- PtNi3GeSi3 (Pm), -3% uniaxial strain along [001]: PBE a-axis length 5.353 Å, b lattice parameter 3.516 Å, c lattice constant 5.651 Å, density 8.245 g/cm³, ⟨d_NN⟩ 2.334 Å, shortest Ge nearest-neighbour distance 2.320 Å
- half-Heusler MnPtSn (F-43m), +2% biaxial strain in the (111) plane: PBEsol a-axis length 6.153 Å, density 10.53 g/cm³, ⟨d_NN⟩ 2.634 Å, shortest Mn nearest-neighbour distance 2.624 Å, maximum first-shell bond length around manganese 2.678 Å, strain component in the direction normal to (111) -2.346 %; vs experiment: unstrained MnPtSn (F-43m): a = 6.264 Å (polycrystal)
- CuBiO2 (P4mm), at 2 GPa: PBEsol a-axis length 4.006 Å, c lattice constant 3.380 Å, density 9.322 g/cm³, ⟨d_NN⟩ 2.099 Å, shortest O nearest-neighbour distance 2.027 Å, maximum first-shell bond length around oxygen 2.027 Å
- SnGeO2 (Cm): rev-vdW-DF2 a-axis length 4.879 Å, b lattice parameter 4.704 Å, c lattice constant 11.59 Å, density 5.579 g/cm³, ⟨d_NN⟩ 1.988 Å, angle between the a and c axes of the conventional cell 91.08 degrees
- CrNbS4 (P-6m2), at 6 GPa: rVV10 (remark: doubtful) a-axis length 3.182 Å, c lattice constant 11.47 Å, density 4.510 g/cm³, ⟨d_NN⟩ 2.391 Å, shortest Nb nearest-neighbour distance 2.453 Å, maximum first-shell bond length around niobium 2.453 Å
- MoCr2Si6 (C222): PBE a-axis length 4.505 Å, b lattice parameter 7.755 Å, c lattice constant 6.442 Å, density 5.437 g/cm³, ⟨d_NN⟩ 2.482 Å
- ordered CaCd0.5Zn0.5S2 (P4/mmm): PBE a-axis length 5.544 Å, c lattice constant 5.550 Å, density 3.759 g/cm³, ⟨d_NN⟩ 2.772 Å
- CdZn6Se3Te4 (R3m), +2% biaxial strain in the (0001) plane: r²SCAN a-axis length 4.313 Å, c lattice constant 71.99 Å, density 5.379 g/cm³, ⟨d_NN⟩ 2.564 Å, shortest Te nearest-neighbour distance 2.631 Å, maximum first-shell bond length around tellurium 2.807 Å
- PbSnI4 (R-3m), +0.5% biaxial strain in the (0001) plane: rev-vdW-DF2 a-axis length 4.549 Å, c lattice constant 42.06 Å, density 5.509 g/cm³, ⟨d_NN⟩ 3.230 Å, shortest Sn nearest-neighbour distance 3.212 Å, maximum first-shell bond length around tin 3.212 Å
- Pb2TiSnO6 (Pmm2), +1.5% biaxial strain in the (100) plane: PBE a-axis length 3.988 Å, b lattice parameter 8.123 Å, c lattice constant 4.341 Å, density 7.994 g/cm³, ⟨d_NN⟩ 2.069 Å, shortest Sn nearest-neighbour distance 2.026 Å
- ordered Sn0.5Ge0.5O2 (P-3m1), +2% biaxial strain in the (0001) plane: rVV10 a-axis length 3.176 Å, density 5.490 g/cm³, ⟨d_NN⟩ 2.079 Å, shortest Sn nearest-neighbour distance 2.114 Å, maximum first-shell bond length around tin 2.114 Å, strain component in the direction normal to (0001) -1.661 %
- SiGe3O8 (C2): PBE a-axis length 7.197 Å, b lattice parameter 7.189 Å, c lattice constant 7.201 Å, density 3.333 g/cm³, ⟨d_NN⟩ 1.710 Å, angle between the a and c axes of the conventional cell 90.10 degrees